{"formula": "ScGaO3 (11-20) surface", "sg": "R3c", "case": "5.2-Å-thick slab", "xc": "r²SCAN", "electron affinity χ [eV]": 3.34}
{"formula": "Zn3S2Se (010) surface", "sg": "Imm2", "case": "11.6-Å-thick slab", "xc": "r²SCAN", "electron affinity χ [eV]": 3.49}
{"formula": "Cd5SeTe4 (010) surface", "sg": "R3m", "case": "6.9-Å-thick slab", "xc": "GGA-PBE", "electron affinity χ [eV]": 3.92}
{"formula": "chalcopyrite CdGeAs2 (110) surface", "case": "12.6-Å-thick slab", "xc": "r²SCAN", "electron affinity χ [eV]": 4.41}
{"formula": "α-MoTe2", "case": "two-dimensional structure, 3-layer slab", "xc": "HSE06@PBE", "electron affinity χ [eV]": 3.62, "observed": "MoTe2 (P63/mmc): electron affinity = 4.14 eV (film, 5.6 nm, UPS valence edge combined with the Tauc gap)"}
{"formula": "t-ZrO2 (100) surface", "case": "3.6-Å-thick slab", "xc": "HSE06@PBE", "electron affinity χ [eV]": 1.86, "observed": "ZrO2 (phase not stated): electron affinity = 2.07 eV"}
{"formula": "SnPtS2TeSe", "case": "two-dimensional structure", "xc": "HSEsol", "electron affinity χ [eV]": 4.64}
{"formula": "rutile SnO2", "sg": "P42/mnm", "case": "(100) surface, 4.8 Å film", "xc": "GGA-PBE", "electron affinity χ [eV]": 6.22, "observed": "SnO2 (P42/mnm): electron affinity = 5 eV"}
{"formula": "InGaTe5", "sg": "I-4", "case": "(100) surface, 11.9 Å film", "xc": "HSE06@PBE", "electron affinity χ [eV]": 4.13}
{"formula": "monoclinic NaOH", "sg": "P21/m", "case": "(010) surface, 5.1 Å film", "xc": "r²SCAN", "electron affinity χ [eV]": 1.35}
{"formula": "SnSb2Te4", "sg": "R-3m", "case": "two-dimensional structure, 1L", "xc": "r2SCAN+rVV10", "electron affinity χ [eV]": 4.19}
{"formula": "SiSn (100) surface", "sg": "Ama2", "case": "film thickness: 8.4 Å, termination: H", "xc": "r2SCAN+rVV10", "electron affinity χ [eV]": 3.53}
{"formula": "Hf3S3Te2Se", "sg": "P31m", "case": "two-dimensional structure, 2-layer slab", "xc": "GGA-PBE", "remark": "doubtful", "electron affinity χ [eV]": 4.77}
{"formula": "Sc3AlN4", "sg": "C2/m", "case": "(010) surface, 7.7 Å film", "xc": "GGA-PBEsol", "electron affinity χ [eV]": 2.92}
{"formula": "HfSiC2 (11-20) surface", "sg": "R3m", "case": "5.0-Å-thick slab", "xc": "RPBE", "electron affinity χ [eV]": 3.47}
{"formula": "ScGa2Al3N6 (010) surface", "sg": "C2/m", "case": "13.4-Å-thick slab", "xc": "RPBE", "electron affinity χ [eV]": 4.20}